Simulation summary

According to r2SCAN+rVV10, HfSiTe (P4/nmm, #129) has a volume of 22 Å³/atom. Experimentally, it has a volume of 21.84 Å³/atom (diffraction).
At the r2SCAN level, Ni₂SnP (Pnma, #62) shows a volume of 14 Å³/atom.
According to r2SCAN, the CoIn₈(0001) surface (P-62m, #189) has a surface energy σ of 0.5 J/m².
At the r2SCAN level, RbIr₂Sb₂ (I4/mmm, #139) shows a volume of 27 Å³/atom.
According to G0W0@r2SCAN, TiNF (Pmmn, #59) (start: r²SCAN) has a lowest direct r2SCAN+G0W0 bandgap of 1.87 eV and a direct QP gap minus fundamental QP gap (G_0W_0 from r2SCAN) of 0.00 eV.
According to r2SCAN, the Zr₅C₃As₂(01-18) surface (R-3m, #166) has a surface energy σ of 1.8 J/m².
According to r2SCAN, MnFe₃Si₈ (P4/mmm, #123) has a formation enthalpy of -0.2 eV per atom.
At the r2SCAN+U level, interstitial O in Ba4Sr2Gd2Co4O15 (Cc) shows a relaxation volume of one O interstitial of 7.8 Å3, a total magnetic moment of the cell with one extra O atom relative to the pristine cell of 0.00 μB and an abs(ΔV) for one added O atom of 7.78 Å3.
At the r2SCAN level, Sc₂Ti₂O₇ (Fd-3m, #227) shows a magnetic moment of 0.0 μB/atom.
At the r2SCAN level, Ge3TeSe2 (P3m1) shows an absolute CBM offset between spin channels of 0.00 eV, an interband spacing to the next-higher band at the electron band edge of 0.40 eV, a minimum energy spacing between the highest and second-highest valence bands near the band edge of 0.48 eV, a hole effective mass in the lightest direction of 0.21 mₑ, a mh* along the heaviest direction of 0.22 mₑ and an energy separation between the VBM and the opposite-spin valence band edge of 0.00 eV.
According to r2SCAN+rVV10, YMoB₄ (Pbam, #55) has a calculated band gap of 0.3 eV. As measured, it has a band gap of 0.28 eV (resistivity vs temperature).
At the r2SCAN level, the (110) surface of NbRhP (Pnma) shows a WF of 4.5 eV.